Hf1 Se1 Te3 V1 (No. 6)
functional: HSE06
mean density of states in a window of roughly ±0.2 eV centred on EF: 0.279 states/eV per atom
spin polarization near the Fermi level: 34.71 %
largest atomic spin magnetic moment: 1.887 μB

Ni1 Rh5 (No. 65)
functional: LDA
V/N: 13 Å^3/atom

Al4 In1 P1 Sb4 (No. 160)
functional: HLE16
theoretical lowest direct band-gap energy E_dir: 0.208 eV

Pu1 Sb1 (No. 194)
functional: MACE-MPA-0 (machine-learned potential)
Debye characteristic temperature from elastic data: 156.5 K

Ba2IrO6 (Fm-3m), +4.5% biaxial strain in the (110) plane
functional: r2SCAN
mean density of states in a window of roughly ±0.2 eV centred on EF: 0.684 states/eV per atom
elastic strain energy: 17.91 meV atom⁻¹
mean biaxial stress (tension positive): 3.976 GPa

ordered W2.5Mo0.5Ni (No. 115)
functional: HSE06
V/N: 14 Å^3/atom

Mg1 Pt2 (No. 227)
functional: r2SCAN
theoretical density: 13.33 g/cm^3
average nearest-neighbor distance ⟨dNN⟩: 2.785 Å
a: 7.448 Å
mean Pt-site bond distance (CN = 6): 2.633 Å

Sc4 Se1 Te2 (No. 166)
functional: r2SCAN
heat of formation: -1.2 eV atom⁻¹

Mg1 O3 Zr1 (No. 99)
functional: HSE06
theoretical lowest direct band-gap energy E_dir: 4.129 eV

La2Ni3MnGe4 (P-4m2)
functional: LDA
remark: doubtful
spin polarization near the Fermi level: 17.91 %

Ga7N2P5 (I-4m2)
functional: PBEsol
E_onset (α = 10 μm⁻¹): 1.972 eV
reflectance at 589 nm: 33.18 %
real part of the complex refractive index at 589 nm: 3.619
extinction coefficient at 589 nm: 0.574
real part of the complex refractive index at 193 nm: 1.621
extinction coefficient at 193 nm: 2.709

TaW5Mo4 (P4/mmm), -1.5% biaxial strain in the (001) plane
functional: rSCAN
theoretical bandgap: 0.0 eV

Al1 H6 Lu1 (No. 166), at 6 GPa
functional: MACE-MPA-0+D3(BJ) (machine-learned potential)
V/N: 7 Å^3/atom

Co1 Ir1 Zn2 (No. 123)
functional: TASK
total magnetic moment per atom: 0.4 μ_B/atom

rutile TiO2 (P42/mnm)
functional: r2SCAN+D3(BJ)
V/N: 10 Å^3/atom
experiment: volume 10.40 Å³/atom (diffraction)

In3 Pt4 Y2 Zn1 (No. 115)
functional: PBEsol
reflectance at 589 nm: 53.84 %
real part of the complex refractive index at 589 nm: 2.108
extinction coefficient at 589 nm: 2.933
real part of the complex refractive index at 193 nm: 1.258
extinction coefficient at 193 nm: 1.629

Ag2CuSiO4 (I-4)
functional: AM05
mean density of states in a window of roughly ±0.2 eV centred on EF: 0.855 states/eV per atom
spin polarization near the Fermi level: -45.79 %
largest atomic spin magnetic moment: 0.351 μB

Ag3 Y4 Zn1 (No. 123), -1% biaxial strain in the (001) plane
functional: PBEsol
mean density of states in a window of roughly ±0.2 eV centred on EF: 0.733 states/eV per atom
elastic strain energy: 1.180 meV atom⁻¹
mean biaxial stress (tension positive): -0.782 GPa

Ir4 Sc1 Ti2 V2 Y1 (No. 21), -3% biaxial strain in the (001) plane
functional: HISS
V/N: 17 Å^3/atom

Fe5 Ga1 (No. 164)
functional: AM05
mean density of states in a window of roughly ±0.2 eV centred on EF: 0.802 states/eV per atom
spin polarization near the Fermi level: -31.98 %
largest atomic spin magnetic moment: 2.405 μB

Cu4 Ta3 (No. 139)
functional: r2SCAN
theoretical density: 13.13 g/cm^3
average nearest-neighbor distance ⟨dNN⟩: 2.599 Å
a: 2.789 Å
unit-cell edge length c: 25.91 Å
avg. 1NN shell distance (Ta site): 2.915 Å

Ca5 Mg1 S1 Te5 (No. 8)
functional: PBEsol
remark: doubtful
conduction-band effective mass: 0.36 m_0

Al1 Co2 Sn2 (No. 164), +2% biaxial strain in the (10-10) plane
functional: PET-OMAD-S (machine-learned potential)
V/N: 16 Å^3/atom

C26H10N4Te4 (P-1)
functional: r2SCAN+D3(BJ)
V/N: 14 Å^3/atom